DFT results

Co5 Na4 S10 (space group C2/m, #12) was studied in r2SCAN meta-GGA, where its formation energy from the elements equals -0.76 eV/atom.
Within r²SCAN+rVV10, Cd1 Na2 Se2 (space group P212121, #19) is found to have a formation energy from the elements of -1.05 eV/atom.
Cu1 Mn2 O5 (space group P-1, #2) was studied in r²SCAN+U, where its formation energy from the elements equals -1.56 eV/atom.
Au4 Ba1 Ge4 (space group I4/m, #87) (treated as non-magnetic) was studied in r2SCAN meta-GGA, where its formation energy from the elements equals -0.18 eV/atom.
Within r²SCAN+rVV10, Au1 K1 O1 (space group Cmcm, #63) is found to have a formation energy from the elements of -0.88 eV/atom.
Within DFT (PBE), I1 In1 Te1 (space group P21/c, #14) is found to have a formation energy from the elements of -0.44 eV/atom.
copper dinitrate (Cu(NO3)2) (space group P21/c, #14) was studied in r2SCAN meta-GGA, where its formation energy from the elements equals -0.34 eV/atom. In experiments on Cu(NO3)2 (phase not stated), the formation enthalpy is -303 kJ/mol (298 K).
Cu3 Ir1 La4 O12 (space group P-1, #2) was studied in r2SCAN meta-GGA, where its formation energy from the elements equals -2.29 eV/atom.
Within PBE0, α-lithium aluminium oxide (space group R-3m, #166) is found to have a formation energy from the elements of -2.85 eV/atom. In experiments on LiAlO2 (phase not stated), the formation enthalpy is -1188.7 kJ/mol (298 K).
B4 Ta4 Y1 (space group Immm, #71) was studied in DFT (PBE), where its formation energy from the elements equals -0.56 eV/atom.
Cs1 Fe1 O2 (space group I-42d, #122) was studied in r2SCAN meta-GGA, where its formation energy from the elements equals -1.79 eV/atom.
Eu1 La3 Sb2 Te3 (space group P63/mcm, #193) was studied in DFT (PBE), where its formation energy from the elements equals -1.36 eV/atom.
Within r2SCAN meta-GGA, Au2 Mg1 O4 (space group I41, #80) is found to have a formation energy from the elements of -0.97 eV/atom.
Within r2SCAN meta-GGA, HfZrNi4Si4 (space group P4/mmm) is found to have a formation energy from the elements of -0.81 eV/atom.
CsGeBr2Cl (space group Cm) was studied in r²SCAN+rVV10, where its formation energy from the elements equals -1.36 eV/atom.
Al1 La2 N1 O3 (space group I4mm, #107) was studied in r2SCAN meta-GGA, where its formation energy from the elements equals -3.05 eV/atom.
Within r²SCAN+U, KMn(SeO3)2 (space group P-1) is found to have a formation energy from the elements of -1.43 eV/atom.
lanthanum monoantimonide (LaSb) (space group P63/mmc, #194) was studied in DFT (PBE), where its formation energy from the elements equals -1.13 eV/atom. Experimentally, LaSb (Fm-3m) has a formation enthalpy of -261.1 kJ/mol, or -1.353 eV/atom (300 K, direct-reaction isoperibol calorimetry).
Within r²SCAN+rVV10, Ba2 Cl7 Gd1 (space group P21/c, #14) is found to have a formation energy from the elements of -2.91 eV/atom.
B7 O12 P1 (space group P1, #1) was studied in DFT (PBE), where its formation energy from the elements equals -2.27 eV/atom.
Within r2SCAN meta-GGA, K2Cd(N3)4 (space group I-4) is found to have a formation energy from the elements of 0.14 eV/atom.
cubic K3Bi (space group Fm-3m) was studied in r²SCAN+rVV10, where its formation energy from the elements equals -0.51 eV/atom. As measured, K3Bi (P63/mmc) has a formation enthalpy of -226.4 kJ/mol, or -0.5866 eV/atom.
Within r2SCAN meta-GGA, GdCoB2 (space group Pnma) is found to have a formation energy from the elements of -0.43 eV/atom.
Within r²SCAN+rVV10, anhydrous magnesium sulfate (MgSO4) (space group R-3, #148) is found to have a formation energy from the elements of -2.00 eV/atom. Measurements on MgSO4 (orthorhombic) find a formation enthalpy of -1284.9 kJ/mol (298 K).
NiPdS2 (space group Pm) was studied in DFT (PBE), where its formation energy from the elements equals -0.37 eV/atom.
Al1 B2 Lu1 O6 (space group C2, #5) was studied in r2SCAN meta-GGA, where its formation energy from the elements equals -3.09 eV/atom.
B6 Ni21 Np2 (space group Fm-3m, #225) was studied in r2SCAN meta-GGA, where its formation energy from the elements equals -0.28 eV/atom.
Within r2SCAN meta-GGA, Cs3Hf2F11 (space group I4/mmm) is found to have a formation energy from the elements of -3.75 eV/atom.
lutetium orthoaluminate (LuAlO3) (space group P63/mmc, #194) was studied in HSE06 hybrid DFT, where its formation energy from the elements equals -3.36 eV/atom.
F4 Li1 Mo1 (space group Cmmm, #65) was studied in r2SCAN meta-GGA, where its formation energy from the elements equals -2.76 eV/atom.
Within r²SCAN+rVV10, GaIrSe2 (space group Pmc21) (no spin) is found to have a formation energy from the elements of -0.44 eV/atom.
Within DFT (PBE), Os2 Sc1 Ta1 (space group Fm-3m, #225) is found to have a formation energy from the elements of -0.52 eV/atom.